## MgW3N4 (#221)
r²SCAN results
formation enthalpy: -0.20 eV/atom

## Ti6TaRh5 (#71)
r²SCAN results
cell volume per atom: 15.0 Å3/atom

## CaPtP (#26), (1 0 2) facet
r2SCAN+rVV10 results
surface energy per unit area: 1.29 J/m²

## Ti2AlC MAX phase (#194), wavelength: 555, thickness: 200
GGA-PBEsol results
smallest principal plasma frequency ħω_p: 2.13 eV
principal plasma energy ratio ħω_p,mid/ħω_p,max: 1
reflectivity at 555 nm: 44 %
Q_LSP (−ε′/ε″) at 555 nm: 0.00
L*: 73
a* (redness/greenness): -3

## Ga4GeSb2Te (I-42m)
HSE06 results
computed smallest valence-to-conduction band separation at the same k-point: 0.90 eV

## LaCoSb2 (#129)
r2SCAN+DMFT at 600 K with no U on the anions and a fixed double counting, paramagnetic, from the conductivity under 0.5 eV results
DMFT plasma energy from the partial conductivity sum rule with a cutoff of 0.5 eV: 4.76 eV

## ordered Mg0.75Cd0.25S (#215), (2 1 0) facet
r²SCAN results
surface energy per unit area: 0.85 J/m²

## Ho3Ni2Sn3 (#63), gap: HSE06
an index that was given by hand results
remark: with an index that was given by hand
two-pitch best-focus delta of the mask: 8.2 nm
layer thickness d (OD = 3, λ = 193 nm): 52 nm
contrast for dense lines and spaces on the mask: 94.0 %
film refractive index at 193 nm: 1.55
k_film(193 nm): 2.08

## CuAsS2 (Pnma)
r²SCAN results
elastic shear modulus: 27 GPa
Young's modulus: 66 GPa

## Pt4B3 (#15)
r²SCAN results
cell volume per atom: 12.6 Å3/atom

## Sc3AgS (Pnma)
HSE06 results
computed energy band gap: 0.00 eV

## V10Ga6C (#162)
r²SCAN results
formation enthalpy: -0.35 eV/atom

## CdZn4Se4S (#44)
TASK results
computed energy band gap: 2.72 eV

## ScVP (#62), (0 0 1) facet
r²SCAN results
WF: 3.47 eV

## NbW4 (#12)
r²SCAN results
density: 16.94 g/cm3
formation energy with respect to competing phases: 9 meV per atom
cohesive energy per atom: 7.71 eV/atom
DOS(E_F): 0.37 per eV per atom

## CaSb2Te4 (#166)
r²SCAN results
magnetization M: 0.00 μB per atom

## LiYTe2 (#166)
r²SCAN results
cell volume per atom: 29.0 Å3/atom

## PON (I212121)
HSE06 results
magnetization M: 0.00 μB per atom

## Sc3SbSe2 (#15)
r2SCAN with the coupling to phonons results
electronic specific heat coefficient γ calculated with r2SCAN: 11.00 mJ/(mol K²)

## YAgTe2 (#113)
HSE06 results
computed energy band gap: 1.45 eV

## Mg3In2S6 (#146), (10-10) facet
r2SCAN+rVV10 results
surface energy per unit area: 0.68 J/m²

## ordered InSb0.25P0.75 (#38), temperature: 300
HSE06 results
maximum directional lattice thermal conductivity κ_lat at room temperature (BTE with HSE06 force constants): 20.24 W/(m·K)
isotopically pure mean κ_L at room temperature (HSE06, BTE): 17.47 W/(m·K)
HSE06-BTE ratio of four-phonon to total scattering for heat-conducting modes at room temperature: 15.5 %
Λ at κ_cum/κ_L = 0.5 (HSE06 phonon BTE, 300 K): 227.9 nm
κ_lat (a axis, 300 K, HSE06 BTE): 20.24 W/(m·K)
lattice thermal conductivity along the b axis at room temperature from the Boltzmann transport equation with HSE06: 16.35 W/(m·K)

## olivine-type LiInSiO4
r²SCAN results
cell volume per atom: 11.0 Å3/atom
lab value: volume = 11.02 Å³/atom (293 K, diffraction)

## 413 MAX phase AlTi4N3
r²SCAN results
principal plasma energy ratio ħω_p,mid/ħω_p,max: 0.96
solar absorption efficiency of a flat surface: 39 %
visible light transmittance of a film 10 nm thick: 22 %
Q_LSP (−ε′/ε″) at 633 nm: 0.35
reflectivity at 633 nm: 66 %
difference in %R between polarizations (λ = 633 nm): 10 points

## Ba2Ta2O7 (#63)
HSE06 results
computed smallest valence-to-conduction band separation at the same k-point: 4.35 eV

## ordered ZnSe0.75S0.25 (#215)
G0W0 from r2SCAN (with r2SCAN's spin-orbit coupling added) results
computed lowest direct energy gap at the G0W0 level including spin–orbit interaction: 2.85 eV
lowest direct bandgap relative to the fundamental bandgap (one-shot GW with spin-orbit interaction): 0.00 eV

## Ca2Ga6O11 (Pnnm)
PBE0 results
static relative permittivity: 15.1

## Mn2Ir (Cmmm)
r2SCAN, with independent particles results
k_film(193 nm): 2.10
film refractive index at 193 nm: 1.08
layer thickness d (OD = 3, λ = 193 nm): 53 nm

## AgCu2SbS4 (I-42m)
HSE06 results
magnetization M: 0.00 μB per atom

## CdInSbTe (#160)
r2SCAN+rVV10 results
cell volume per atom: 34.7 Å3/atom

## Ho6NpO12 (R-3)
r²SCAN results
elastic shear modulus: 66 GPa
Young's modulus: 173 GPa

## Y2Si3 (#44)
r²SCAN results
density: 4.05 g/cm3
formation energy with respect to competing phases: 88 meV per atom
cohesive energy per atom: 5.12 eV/atom
DOS(E_F): 0.26 per eV per atom